Calculated properties

We ran HSE on Ti2MnNi2CoAl2 [P-4m2] and found that its average volume per atom is 12.3 A^3/atom.
We ran MACE-MPA-0 (machine-learned potential) on V2Co3NiSi6 [R3m] and found that its average volume per atom is 13.4 A^3/atom.
When Ca2CrO4 [I4/mmm] (spins ferromagnetic) is calculated with GGA-PBEsol, the average volume per atom is 11.4 A^3/atom.
Experiment gives Ag (Fm-3m) at ambient pressure a volume of 17.06 Å³/atom (diffraction). We ran HSE on bcc metallic silver (at 7.5 GPa) and found that its average volume per atom is 16.7 A^3/atom.
We ran GGA-PBEsol on NiPt5Cu4 [P4/mmm] and found that its average volume per atom is 13.2 A^3/atom.
When MoW3Rh8 [Cm] (Cm order) is calculated with MACE-MPA-0 (machine-learned potential), the average volume per atom is 14.6 A^3/atom.
When In3GaAs3Sb [Cm] is calculated with DFT-LDA, the average volume per atom is 27.4 A^3/atom.
We ran r²SCAN on Zr3Hf2TiGe2P [Ama2] and found that its average volume per atom is 18.6 A^3/atom.
When Cd5Mg2Te7 [R3m] is calculated with r²SCAN, the average volume per atom is 34.8 A^3/atom.
When Li2InBiBr6 [R-3] is calculated with r²SCAN, the average volume per atom is 33.3 A^3/atom.
We ran r²SCAN on double perovskite strontium aluminum tantalate [Fm-3m] (+2% uniaxial strain along [110]) and found that its average volume per atom is 12.0 A^3/atom.
We ran r²SCAN on Mn3Co2IrSi6 [C2/m] and found that its average volume per atom is 10.9 A^3/atom.